DFT results

## InAl₂P₃ (indium aluminum phosphide) (space group Pmn2₁)
HSE06 results
calculated Eg^dir: 1.920 eV

## Mg2HgCd2S5 (space group I-4m2), at 1.5 GPa
HSEsol results
calculated Eg^dir: 2.075 eV

## CdBeSSe (space group P4̄m2)
PBEsol results
calculated Eg^dir: 1.679 eV

## InAlP2 (space group P3m1), at 2 GPa
DD-r²SCANH results
calculated Eg^dir: 2.714 eV
observed: Al0.5In0.5P (alloy, F-43m): smallest direct gap = 2.61 eV (film, 6e+17 carriers per cm³, p-type cladding layer in laser structure, photoreflectance)

## Zn₄TaNbN₆ (zinc tantalum niobium nitride) (space group C2)
vdW-DF3-opt1 results
calculated Eg^dir: 1.871 eV

## LaSH (space group P-6m2)
SG4 results
calculated Eg^dir: 2.256 eV

## Rb₄Br₂IClF₄ (space group Amm2), lattice parameters set to Cs₄Br₂IClF₄ values
HSE06 results
calculated Eg^dir: 3.627 eV

## 2H-tungsten disulfide, shear strain of +3.38% between the [112̄0] and [0001] directions
HSE06+D3 results
calculated Eg^dir: 2.324 eV
strain energy: 0.729 meV atom⁻¹
shearing stress: 0.371 GPa
observed: unstrained WS2 (P63/mmc): smallest direct gap = 2.0 eV (300 K, A exciton transition energy, exciton binding not added)

## MgZn₂O₃ (magnesium zinc oxide) (space group P4̄m2)
evGW0@PBEsol results
calculated Eg^dir: 3.241 eV
observed: MgZn2O3 (alloy, P63mc): band gap = 3.99 eV (film, optical transmission)

## Mg₂HfO₄ (magnesium hafnium oxide) (space group C2/m), under biaxial strain of -2.25% in the (100) plane, other dimensions fixed
HSE06 results
calculated Eg^dir: 5.714 eV

## Rb₂MgC₂O₆ (space group R3̄m)
vdW-DF3-opt2 results
calculated Eg^dir: 4.224 eV

## MgCd₂ZnSO₃ (space group Pm), ε_[010] = +1.6%, uniaxial
HSE06 results
calculated Eg^dir: 1.819 eV
strain energy: 1.098 meV atom⁻¹
uniaxial tensile stress (negative in compression): 1.386 GPa

## ScAlN2 (space group R3m), at 3 GPa
PBE0 results
calculated Eg^dir: 5.115 eV

## Mg3ZnTe4 (space group P-43m), +4.5% biaxial strain in the (111) plane, other dimensions held
HSE06 results
calculated Eg^dir: 2.283 eV

## CsKOsO₄ (cesium potassium osmium oxide) (space group I4̄), lattice parameters set to CsRbOsO₄ values
HSE06 results
calculated Eg^dir: 2.709 eV

## Si₇C (space group Pmm2), lattice parameters set to Ge₇C values
N12-SX results
calculated Eg^dir: 0.607 eV

## NaRhSe₂ (sodium rhodium selenide) (space group P3̄m1)
LDA+SOC results
calculated Eg^dir: 0.584 eV

## SrTiN₂ (strontium titanium nitride) (space group P4/nmm)
DD-RSH-CAM results
calculated Eg^dir: 2.196 eV
observed: band gap = 1.63 eV (polycrystal, optical absorption edge)

## strontium hexafluorozirconate (SrZrF₆) (space group Fm3̄m)
evGW0@r²SCAN results
calculated Eg^dir: 11.41 eV

## Rb₄SSe (space group P4/mmm), under biaxial strain of +1% in the (001) plane, other dimensions fixed
HSE03+SOC results
calculated Eg^dir: 2.468 eV
strain energy: 0.952 meV atom⁻¹
average in-plane normal stress (+ tensile, − compressive): 0.360 GPa

## Cd₂Al₂O₅ (cadmium aluminum oxide) (space group Ima2), lattice parameters set to Ca₂Al₂O₅ values
HSE06 results
calculated Eg^dir: 2.363 eV

## Ga₄BNP₄ (space group R3m)
HSE06 results
calculated Eg^dir: 0.487 eV
direction-averaged hole mass mh (harmonic mean): 0.279 m_0

## PbCdTe2 (space group P3m1)
HSEsol results
calculated Eg^dir: 1.550 eV

## B2PAs (space group P-4m2), +1.5% biaxial strain in the (100) plane, other dimensions held
DD-r²SCANH results
calculated Eg^dir: 2.003 eV